Calculated properties

Task: estimate the r2SCAN result for VPt2Si3 in Pmc21.
Answer: volume 14.3 Å³ per atom

Q: What does r2SCAN give for Ni1 Pd1 in R-3m, #166?
A: The volume is 13.2 Å³ per atom.

Q: What does PET-OMAD-S (machine-learned potential) give for tetragonal YC2 in I4/mmm, #139?
A: The volume is 13.5 Å³ per atom.
When it is measured, the volume is 13.95 Å³/atom (diffraction).

Q: What does PBEsol give for Hf3ZrTi4Si8 in Pm?
A: The volume is 15.7 Å³ per atom.

Task: estimate the PET-OMAD-S (machine-learned potential) result for delta′-Ti2N ((001) in-plane biaxial strain of -1%).
Answer: volume 12.2 Å³ per atom
Measurements on unstrained Ti2N (I41/amd) find a volume of 12.58 Å³/atom (diffraction).

Task: estimate the LDA+SOC result for Al4 As1 P2 Sb1 in Pmm2, #25 (under 4 GPa pressure).
Answer: volume 21.6 Å³ per atom

Task: estimate the PBE result for Mg2CdZnO4 in Pm (+0.8% biaxial strain in the (001) plane).
Answer: volume 13.4 Å³ per atom

Task: estimate the GFN1-xTB (tight binding) result for ordered Zr0.25Ti0.75O2 in P-4m2, #115.
Answer: volume 11.0 Å³ per atom

Q: What does r2SCAN+D3(BJ) give for Mg1 Se3 Ti1 in P4mm, #99?
A: The volume is 28.5 Å³ per atom.

Q: What does PBE+D3 give for La2LuAlO6 in C2/m (-1.6% uniaxial strain along [001])?
A: The volume is 12.8 Å³ per atom.

Q: What does SevenNet-l3i5 (machine-learned potential) give for Cu1 Ni1 in P6_3/mmc, #194?
A: The volume is 11.2 Å³ per atom.

Task: estimate the PBEsol result for Hg1 Sn1 Zn2 in F-43m, #216 (under 3 GPa pressure).
Answer: volume 19.4 Å³ per atom

Q: What does PBEsol give for Ba2 Nb1 O6 Y1 in Fm-3m, #225?
A: The volume is 14.9 Å³ per atom.
Measurements on it find a volume of 14.99 Å³/atom (diffraction).

Q: What does SevenNet-l3i5 (machine-learned potential) give for NiAs-type CrTe ((11-20) in-plane biaxial strain of +2.4%)?
A: The volume is 23.8 Å³ per atom.
In the lab, unstrained CrTe (P63/mmc) shows a volume of 21.31 Å³/atom (diffraction).

Q: What does r2SCAN give for Hg2 Mg1 Se1 Te2 in P3m1, #156?
A: The volume is 32.8 Å³ per atom.

Q: What does rev-vdW-DF2 give for ordered Mg0.5Zn0.5O in P4mm, #99?
A: The volume is 15.4 Å³ per atom.

Q: What does MACE-MPA-0+D3(BJ) (machine-learned potential) give for La1 O4 Ta1 in P-4m2, #115?
A: The volume is 12.4 Å³ per atom.
Measurements on La1 O4 Ta1 (Cmc21) find a volume of 13.63 Å³/atom (diffraction).

Q: What does PBE give for CuAu-ordered GaP0.5As0.5 in P-4m2, #115?
A: The volume is 22.2 Å³ per atom.

Q: What does GFN1-xTB (tight binding) give for ordered Ge0.5Si1.5C3 in R3m, #160?
A: The volume is 10.7 Å³ per atom.

Task: estimate the rev-vdW-DF2 result for Au1 H4 Y1 in Cmmm, #65.
Answer: volume 10.9 Å³ per atom

Q: What does PBE+D3(BJ) give for Hf1 S2 Se6 Zr3 in Pm, #6 (under uniaxial strain of +3% in the [010] direction)?
A: The volume is 24.2 Å³ per atom.

Task: estimate the PBE result for Ni2H in R-3m (no spin).
Answer: volume 7.9 Å³ per atom

Q: What does revPBE give for anatase TiO2 in I4_1/amd, #141 (under uniaxial strain of -1% in the [001] direction)?
A: The volume is 11.8 Å³ per atom.
Experiment gives unstrained TiO2 (I41/amd) a volume of 11.37 Å³/atom (298 K, diffraction).

Q: What does PBE give for Al3 Ga1 O12 Zn6 in Cm, #8 (under uniaxial strain of -2% in the [001] direction)?
A: The volume is 11.0 Å³ per atom.